Simulation summary

Al<sub>3</sub>NPAs in P3m1, under biaxial strain of -1% in the (0001) plane by DFT (PBEsol) → atomic volume 17.4 A^3/atom
ordered Hf<sub>0.5</sub>Ti<sub>0.5</sub> in Pm-3m by DFT (PBE) → atomic volume 19.7 A^3/atom
Ti5Nb2C3N4 in R3m, at 8 GPa by SevenNet-0 (machine-learned potential) → atomic volume 10.0 A^3/atom
ordered Zr<sub>0.5</sub>Hf<sub>0.5</sub>O<sub>2</sub> in P4/mmm, under 5 GPa pressure by DFT (PBE) → atomic volume 10.7 A^3/atom
CoMnAs<sub>4</sub> in P2/m by DFT (PBEsol) → atomic volume 15.0 A^3/atom
Sc<sub>2</sub>AlN<sub>3</sub> in Immm by DFT (PBE) → atomic volume 10.6 A^3/atom
PbCsBr<sub>2</sub>Cl in P4/mmm, under biaxial strain of +1.6% in the (100) plane by WC → atomic volume 40.5 A^3/atom
AlCrNbC in P-6m2, under biaxial strain of +1.6% in the (11-20) plane by DFT (PBEsol) → atomic volume 12.9 A^3/atom
KLiNb2Se4 in P-3m1 by SevenNet-0 (machine-learned potential) → atomic volume 20.9 A^3/atom
Ta2NbSi6 in C222 by DFT (PBE) → atomic volume 14.7 A^3/atom
V2WTa in Fm-3m by r2SCAN meta-GGA → atomic volume 15.2 A^3/atom
ordered Hf<sub>0.5</sub>Zr<sub>0.5</sub>Se<sub>2</sub> in P-4m2, under 3 GPa pressure by DFT (PBEsol) → atomic volume 22.4 A^3/atom
coesite (silica), under biaxial strain of +1.5% in the (001) plane by BKS (force field) → atomic volume 11.8 A^3/atom [observed: unstrained SiO2 (C2/c): volume = 11.45 Å³/atom (diffraction)]
Zn2STe in P3m1 by DFT (PBEsol) → atomic volume 23.4 A^3/atom
NbTa<sub>3</sub>Hf<sub>2</sub>C<sub>6</sub> in Pm, under biaxial strain of -2% in the (001) plane by DFT (PBEsol) → atomic volume 11.0 A^3/atom
ordered Sc<sub>0.5</sub>In<sub>0.5</sub>N in P4/mmm, under 3 GPa pressure by SevenNet-l3i5 (machine-learned potential) → atomic volume 12.1 A^3/atom
Ga<sub>5</sub>AlN<sub>6</sub> in P-6m2 by PBE+D3(BJ) → atomic volume 13.1 A^3/atom
Pb<sub>3</sub>MgSe<sub>2</sub>Te<sub>2</sub> in P3m1 by DFT (PBEsol) → atomic volume 37.5 A^3/atom
PtVSi in F-43m by PET-OMat-S (machine-learned potential) → atomic volume 16.5 A^3/atom
TaWTe4 in P-6m2, -3% biaxial strain in the (0001) plane by DFT-LDA → atomic volume 23.5 A^3/atom
Cd<sub>3</sub>Hg<sub>3</sub>STe<sub>5</sub> in Pmmm, under 1.5 GPa pressure by SevenNet-l3i5 (machine-learned potential) → atomic volume 27.1 A^3/atom
cinnabar-type mercury selenide by PBE+D3(BJ) → atomic volume 25.7 A^3/atom [observed: HgSe (F-43m): volume = 28.15 Å³/atom (diffraction)]
SnS (tin monosulfide) in Pnma, [001] axis strained uniaxially by +2% by DFT (PBEsol) → atomic volume 23.6 A^3/atom [observed: unstrained SnS (Pnma): volume = 24.54 Å³/atom (diffraction)]
NbScH<sub>2</sub> in Pmmm, under biaxial strain of +3.6% in the (100) plane by DFT (PBE) → atomic volume 12.3 A^3/atom